Calculated properties

Ca₃InTeI₅ [R3m, rhombohedral] by optB86b-vdW → volume 38.7 Å³ per atom
RbAuI₂Br [C2/m, monoclinic], NM calculation by r2SCAN+rVV10 → volume 36.9 Å³ per atom
CuMnO2(OH)2 [Pm] by r2SCAN+rVV10 → volume 7.9 Å³ per atom
SrFe₂P₂ [I4/mmm, tetragonal] by r2SCAN+rVV10 → volume 17.4 Å³ per atom
TiZn2 [R3m] by r2SCAN+D4 → volume 14.9 Å³ per atom; vs experimental value: TiZn2 (P63/mmc): volume = 15.19 Å³/atom (diffraction)
orthorhombic samarium cobaltite by GGA-PBE → volume 10.9 Å³ per atom; vs experimental value: volume = 10.59 Å³/atom (diffraction)
Ni₃Sb₂Te₂ [Cm, monoclinic] by r²SCAN → volume 19.8 Å³ per atom
LaTi₂PtAl₅ [I4mm, tetragonal] by r²SCAN → volume 18.4 Å³ per atom
FeCr₂Br₆ [Pnnm, orthorhombic] by r2SCAN+U+rVV10 → volume 26.2 Å³ per atom
cesium hexafluorozirconate [P3̄m1, trigonal] by GGA-PBE → volume 21.1 Å³ per atom; vs experimental value: volume = 19.81 Å³/atom (diffraction)
KPt₂O₄ [I4₁/a, tetragonal] by r²SCAN → volume 14.9 Å³ per atom
ZrTl [I4/mcm, tetragonal] by r²SCAN → volume 23.3 Å³ per atom
Cs3AuSn2 [R3] by r²SCAN → volume 49.5 Å³ per atom
Mg₃FeGe₂ [Cmmm, orthorhombic] by GGA-PBE → volume 20.2 Å³ per atom
Ta₄V₂Ni₃Si₃ [Pm, monoclinic] by r²SCAN → volume 13.6 Å³ per atom
K₂CoO₃ [Cmcm, orthorhombic] by r2SCAN+U → volume 14.9 Å³ per atom
LiCu₅O₈ [I4̄m2, tetragonal] by r²SCAN → volume 9.8 Å³ per atom
Ti3GaB2 [Pmmm] by GGA-PBE → volume 12.4 Å³ per atom
SrPd₅ [P6/mmm, hexagonal] by r²SCAN → volume 18.6 Å³ per atom; vs experimental value: volume = 18.37 Å³/atom (diffraction)
Lu₂NbO₅(OH) [P1, triclinic] by r²SCAN → volume 11.2 Å³ per atom
KCuPd₂O₄ [P4₂/mmc, tetragonal] by r²SCAN → volume 11.6 Å³ per atom
BaCdO₂ [P4/mmm, tetragonal] by r²SCAN → volume 17.6 Å³ per atom; vs experimental value: BaCdO2 (Pnma): volume = 16.86 Å³/atom (diffraction)
Al₃SbSe₄ [C2/m, monoclinic] by r2SCAN+rVV10 → volume 27.2 Å³ per atom
GdTaO4 [P2/c] by r2SCAN+rVV10 → volume 12.5 Å³ per atom; vs experimental value: volume = 12.61 Å³/atom (diffraction)